HSE06 predicts that monoclinic Sr₂CaYMg₈Pt₄ (No. 8) has a volume per atom of 23.5 Å³/atom.
LDA predicts that a neutral Ga antisite on the Pd site (Ga_{Pd}) in tetragonal BaPdGa₆ (No. 123) (32-atom cell, from the pure elements) (remark: doubtful: it includes the strain energy of another functional's geometry) has an energy of formation of 1.17 eV.
r²SCAN+SOC predicts that monoclinic Sc₂Ga₃AlN₆ (No. 12) has an electron band mass of 0.60 m_e.
PBEsol+SOC predicts that the (110) surface plane of tetragonal Mn₄FePtNi₄ (No. 83) (4.7 Å film) has a computed energy gap of 0.00 eV.
PBEsol predicts that Pt substituting for Cu (site 1 of 3) in AuCu6Sn5 (P-6m2) (1 in 18) (remark: doubtful) has a substitutional energy of -1.15 eV.
r²SCAN+rVV10 gives W3S2Te2Se2 (Imm2) a formation energy referenced to the P6̄m2 phases of W₃S₂Se₄ and W₃S₂Te₄ of -1.154 meV atom⁻¹.
HSE06 gives a neutral Nb monovacancy (V_{Nb}) (site 5 of 5) in orthorhombic Nb₁₂Pd₃In (No. 47) (32-atom cell) a density of states within about 0.4 eV of the Fermi energy of 0.770 states/eV per atom.
In the lab, undoped Ni3V2O8 (Kagome staircase, Cmce) shows a band gap of 2.29 eV (single crystal, 300 K, optical absorption). DD-RSH-CAM gives a Pd substitutional on Ni (Pd_{Ni}) (site 1 of 2) in orthorhombic Ni₃V₂O₈ (No. 64) (1 in 6) (remark: doubtful: the run may have ended in a false, metastable or unconverged electronic or spin state) a computed widest band gap in the vicinity of the Fermi level of 2.173 eV, a computed HOMO-LUMO energy gap ΔE_HL of 2.173 eV and a net spin magnetic moment per cell of 10 μB.
r²SCAN+rVV10 gives a neutral I vacancy (site 4 of 6) in InAlI4 (P21/m) (24-atom cell) an average outward displacement of the defect's nearest neighbors of -0.189 Å and a maximum host-atom displacement Δr_max of 0.255 Å.
DD-RSH-CAM gives ZnSbI (Cmcm) a computed widest band gap in the vicinity of the Fermi level of 1.504 eV and a computed HOMO-LUMO energy gap ΔE_HL of 1.504 eV.
PBEsol predicts that the (110) surface plane of orthorhombic Pd₂B (No. 58) (13.8 Å film) has a computed energy gap of 0.00 eV.
r²SCAN+rVV10 gives orthorhombic SnTe (No. 62) an a-axis lattice constant of 12.22 Å, a cell length b of 4.409 Å and a unit-cell parameter c of 4.792 Å.
HSE06 gives the (100) surface of Cd2Zn3S4Se (I-4m2) (7.9 Å film) a computed lowest direct bandgap of 2.925 eV.
HSE06 gives a P substitutional on Se (P_{Se}) in monoclinic PdSiS₂Se (No. 12) (1 in 6) a computed widest band gap in the vicinity of the Fermi level of 1.410 eV, a computed HOMO-LUMO energy gap ΔE_HL of 1.410 eV, a net spin magnetic moment per cell of 1 μB and a largest local magnetic moment (spin contribution) of 0.344 μB.
r2SCAN predicts that the (110) surface plane of orthorhombic IrIn₃ (No. 62) (11.1 Å film) has a density of states within about 0.2 eV of the Fermi energy of 0.380 states/eV per atom.
r2SCAN gives trigonal PdTl₂F₆ (No. 164) a volume per atom of 15.9 Å³/atom.
HISS predicts that the (110) surface plane of orthorhombic ordered GaAs₀.₅Sb₀.₅ (No. 31) (8.1 Å film) has an electron affinity of 3.93 eV.
PBEsol gives rhombohedral CrZrCN (No. 160) (remark: not the ground state) a single-crystal elastic constant C12 of 135.9 GPa, a single-crystal elastic constant C13 of 135.2 GPa, a single-crystal elastic constant C33 of 413.6 GPa, a single-crystal elastic constant C44 of 174.4 GPa, a largest local magnetic moment (spin contribution) of 1.962 μB and a Poisson's ratio (Hill) of 0.223.
PBEsol predicts that the (110) surface plane of cubic KBaHgSb (No. 216) (11.6 Å film) has a valence band maximum below the vacuum level of 2.92 eV.
DD-PBE0 predicts that rhombohedral KYIn₂Br₆ (No. 146) has a computed widest band gap in the vicinity of the Fermi level of 4.603 eV and a computed HOMO-LUMO energy gap ΔE_HL of 4.603 eV.
Experiment gives K4OBr2 (I4/mmm) a volume of 31.25 Å³/atom (diffraction). MACE-MPA-0 (machine-learned potential) gives tetragonal K₄OBr₂ (No. 139) a volume per atom of 32.2 Å³/atom.
HSE06 predicts that BaPdNiO4 (Imma) has a computed widest band gap in the vicinity of the Fermi level of 2.159 eV, a computed HOMO-LUMO energy gap ΔE_HL of 2.159 eV and a largest local magnetic moment (spin contribution) of 1.738 μB.
PBEsol gives tetragonal Cd₆NiPtAu₄ (No. 139) an enthalpy of formation of -0.15 eV/atom.
r2SCAN gives tetragonal HfWO₄ (No. 129) an enthalpy of formation of -2.67 eV/atom.
PBEsol+DMFT gives monoclinic Mg₆Y₃ScCo₄ (No. 8) a maximum long-time d-shell magnetic moment in the paramagnetic phase of 0.282 μB, a largest instantaneous d-shell magnetic moment of 1.439 μB and a mass enhancement factor of 1.336.
PET-MAD-S 1.6 (machine-learned potential) gives a neutral In monovacancy (V_{In}) (site 2 of 4) in tetragonal Mg₂In₉Sn (No. 123) (24-atom cell, from the pure elements) an energy of formation of 0.39 eV.
LDA gives the (001) surface plane of monoclinic NiCu₂Sn₄ (No. 12) (15.4 Å film) a density of states within about 0.2 eV of the Fermi energy of 0.404 states/eV per atom.
PBEsol gives tetragonal Sc₄AlInSi₄ (No. 83) a v_L (polycrystal) of 6.900 km/s, a v_t (polycrystal) of 4.110 km/s and a Debye characteristic temperature from elastic data of 520.9 K.
HSE06 predicts that a Pb substitutional on Zn (Pb_{Zn}) in cubic ZnO₂ (No. 205) (1 in 16) has a substitutional energy of 2.40 eV.
r2SCAN gives a Co substitutional on Sn (Co_{Sn}) in hexagonal Cu₃Sn (No. 194) (1 in 6) (remark: doubtful) a substitutional energy of 0.86 eV.
r²SCAN+D3(BJ) gives P substituting for S in AlSCl (C2/m) (1 in 12) a net spin magnetic moment per cell of 1.002 μB and a largest local magnetic moment (spin contribution) of 0.348 μB.
As measured, bulk RbSb (P212121) has a band gap of 0.88 eV. HSE06 gives the (001) surface plane of orthorhombic RbSb (No. 19) (12.7 Å film) a computed energy gap of 1.31 eV.